ZrO2 (P42/nmc): theory against experiment

Static dielectric constant: calculated: B3LYP 84.2; PBE+D3 61.4; r²SCAN 55.87; GGA-PBE 92.17; r²SCAN+D3(BJ) 48.82; revPBE+D3 63; r²SCAN0 42.4; HSE06+D3 37.6; r²SCAN+D3 49.1; GGA-PBEsol 49.98; DFT-LDA 39.93; HSE 53.2; PBE0 51.1; HSEsol 38.4 | experiment: 26 (tetragonal, ceramic, 298 K, at 100 kHz)
Density: calculated: PBE0 6.11 g/cm³; r²SCAN 6.035 g/cm³; r²SCANh 6.09 g/cm³; GGA-PBEsol 6.149 g/cm³; DFT-LDA 6.304 g/cm³; vdW-DF3-opt2 6.06 g/cm³; GGA-PBE 5.907 g/cm³; r²SCAN+rVV10 6.09 g/cm³; HSE 6.11 g/cm³ | experiment: 6.1 g/cm³ (tetragonal, theoretical density); 6.09 g/cm³ (tetragonal, ceramic, Y2O3-stabilised)
Volume: calculated: vdW-DF 11.98 Å³/atom; PET-OMAD-S (machine-learned potential) 11.08 Å³/atom; GGA-PBEsol 11.09 Å³/atom; PBE0 11.17 Å³/atom; WC 11.15 Å³/atom; DFT-LDA 10.77 Å³/atom; r²SCAN0 11.07 Å³/atom; vdW-DF2 12.19 Å³/atom; PET-OMAD-S+D3(BJ) (machine-learned potential) 10.86 Å³/atom; r²SCAN+D3(BJ) 11.19 Å³/atom; HSE 11.16 Å³/atom; PBEsol+U 11.08 Å³/atom; GGA-PBE 11.55 Å³/atom; r²SCANh 11.21 Å³/atom | experiment: 11.16 Å³/atom (diffraction); 11.13 Å³/atom (diffraction)
Lattice thermal conductivity at 300 K: calculated: PET-MAD-S 1.6+D3(BJ) (machine-learned potential) 4.812 W/(m K); PET-MAD-S 1.6 (machine-learned potential) 4.826 W/(m K); PET-OMat-S+D3(BJ) (machine-learned potential) 5.007 W/(m K); GGA-PBEsol 5.521 W/(m K); Boltzmann equation in r²SCAN 5.45 W/(m K); PET-OMAD-S+D3(BJ) (machine-learned potential) 7.03 W/(m K); PET-OMAD-S (machine-learned potential) 5.596 W/(m K); r²SCAN 5.414 W/(m K); Boltzmann equation in PBEsol 5.48 W/(m K); PET-OMat-S (machine-learned potential) 3.756 W/(m K) | experiment: 2.5 W/(m K) (thermal conductivity, tetragonal, ceramic, 293 K, Y2O3-stabilised (Y-TZP)); 3 W/(m K) (thermal conductivity, tetragonal, ceramic, yttria-stabilised (Y-TZP)); 2.3 W/(m K) (thermal conductivity, TZP ceramic)
Electronic dielectric constant: calculated: GGA-PBEsol 5.591; PBE+D3 5.5; r²SCAN with independent particles and r²SCAN's gap, on the r²SCAN structure 5.09; HSEsol 4.8; GGA-PBE 5.486; r²SCAN0 4.52; revPBE 5.44; r²SCAN 5.07; AM05 5.538; r²SCAN, on the r²SCAN+D4 structure 5.08; HSE 4.74; DFT-LDA 5.596; PBE0 4.71; BLYP 5.35 | experiment: 4.9 (tetragonal, orientation average)
Poisson's ratio: calculated: PET-MAD-S 1.6 (machine-learned potential) 0.331; GGA-PBE 0.361; r²SCAN 0.331; PET-OMat-S (machine-learned potential) 0.345; SevenNet-l3i5 (machine-learned potential) 0.376; PET-MAD-S 1.6+D3(BJ) (machine-learned potential) 0.314; GGA-PBEsol 0.322; DFT-LDA 0.318; PET-OMat-S+D3(BJ) (machine-learned potential) 0.318; PET-OMAD-S (machine-learned potential) 0.308; SevenNet-0 (machine-learned potential) 0.381; SevenNet-l3i5+D3(BJ) (machine-learned potential) 0.339; optB88-vdW 0.345; PET-OMAD-S+D3(BJ) (machine-learned potential) 0.294 | experiment: 0.32 (tetragonal, ceramic); 0.31 (tetragonal, TZP ceramic)
Lattice constant c: calculated: RPBE 5.373 Å; r²SCANh 5.209 Å; r²SCAN+D3 5.202 Å; r²SCAN0 5.18 Å; DFT-LDA 5.112 Å; revPBE 5.346 Å; HSE06+D3 5.133 Å; PBE+D3 5.223 Å; GGA-PBEsol 5.176 Å; HSE 5.2 Å; revPBE+D3 5.222 Å; r²SCAN 5.228 Å; GGA-PBE 5.28 Å; PBE0 5.203 Å | experiment: 5.159 Å (powder X-ray diffraction); 5.176 Å (tetragonal, powder, XRD); 5.189 Å (tetragonal)